Calculated properties

ZnCdS2 (space group P-4m2), +2.4% equibiaxial strain in (001) by PBEsol -> transverse speed of sound in a polycrystal 2.301 km/s, elastic Debye temperature 273.8 K
Ga2PAs (space group R-3m) by WC -> density of states within about 0.2 eV of the Fermi level 0.464 states/eV per atom, mean Fermi velocity 8.372 10⁵ m/s
tetragonal BaO2 by PBEsol (remark: doubtful) -> lattice constant c 6.752 Å [experimental value: a = 3.816, c = 6.851 Å (C11, tetragonal)]
ZnMgSe2 (space group R-3m), applied [11-20]–[0001] shear of +1.12% by PBEsol -> lowest optical phonon at the zone centre (negative if imaginary) 54.01 cm⁻¹
ScAg2In (space group Fm-3m) by PBEsol -> bulk modulus 100 GPa
ZnLiPS4 (space group I-4), 3 GPa by PBEsol (remark: without LO-TO splitting) -> highest zone-center phonon 560 cm-1
Nb2TaTi (space group P4mm) by PBE -> volume 17.9 Å³/atom
LaSi2 (space group I4/mmm) by PBEsol (remark: doubtful: the cell is unstable against strain in DFT) -> elastic constant C11 83.54 GPa, elastic constant C12 49.56 GPa, elastic constant C13 0.28 GPa, elastic constant C33 241.9 GPa, elastic constant C44 -30.08 GPa
Al2PAs (space group P3m1), +2.4% biaxial strain in the (11-20) plane, other dimensions held by PBE -> hole mass (harmonic mean over directions) 0.293 m_e, energy relative to the unstrained cell 13.63 meV/atom, mean in-plane stress, positive in tension 3.948 GPa
Ti2HfCN2 (space group P-3m1) by PW91 -> computed band gap 0.00 eV
B2NAs (space group P-4m2), -1% equibiaxial strain in (100) by HSE06 -> computed band gap 0.64 eV
perovskite MgKF3 (space group Pm-3m) by vdW-DF-cx -> volume 13.2 Å³/atom [experimental value: volume = 12.67 Å³/atom (diffraction)]
3C-SiC (space group F-43m), uniaxial strain ∥ [001]: +1% by GFN1-xTB (tight binding) -> electron effective mass 0.43 m_e [experimental value: unstrained SiC (zincblende, F-43m): electron mass = 0.31 m_e]
HfTa3C4 (space group P4/mmm) by PBE -> density of states within about 0.2 eV of the Fermi level 0.314 states/eV per atom
AlB2-type TaB2 by PBEsol -> elastic constant C13 208.5 GPa, elastic constant C33 489.1 GPa, elastic constant C44 227.1 GPa, Poisson's ratio (Hill average) 0.226, longitudinal speed of sound in a polycrystal 6.995 km/s, transverse speed of sound in a polycrystal 4.165 km/s
InB2N2P (space group P3m1) by r2SCAN -> density 4.864 g/cm³, mean distance to the nearest neighbour 1.669 Å, lattice constant a 3.143 Å, lattice constant c 7.801 Å, mean distance from the In site to its 3 nearest neighbours 2.082 Å
NbZrCN (space group P3m1) by r2SCAN -> density of states within about 0.2 eV of the Fermi level 0.176 states/eV per atom, mean Fermi velocity 4.830 10⁵ m/s
cubic Laves phase LuAl2 (space group Fd-3m) by r2SCAN -> volume 19.0 Å³/atom
Zn2STe (space group R3m) by PBEsol -> computed smallest direct gap 0.270 eV
C (space group Fd-3m), -2% equibiaxial strain in (001) by GFN1-xTB (tight binding) -> energy relative to the unstrained cell 17.36 meV/atom, mean in-plane stress, positive in tension -25.70 GPa
Li8SO3 (space group Pm-3m) by LDA (remark: doubtful: it includes the strain energy of another functional's geometry) -> energy of mixing from Li2O and Li2S in the Fm-3m structure 112.5 meV/atom
NiLiH2 (space group P4/mmm) by r2SCAN (remark: doubtful: it includes the strain energy of another functional's geometry) -> energy of mixing from NiH and LiH in the Fm-3m structure 10.91 meV/atom
Zn4Se3S (space group P-43m) by PBEsol -> density 5.102 g/cm³, mean distance to the nearest neighbour 2.379 Å, lattice constant a 5.569 Å, mean distance from Se to its 4 nearest neighbours 2.434 Å, mean distance from S to its 4 nearest neighbours 2.346 Å
B2 GaNi (space group Pm-3m), in the NiAl lattice by PBEsol -> density of states within about 0.2 eV of the Fermi level 0.420 states/eV per atom, mean Fermi velocity 7.095 10⁵ m/s, largest spin moment on one atom 0.000 μB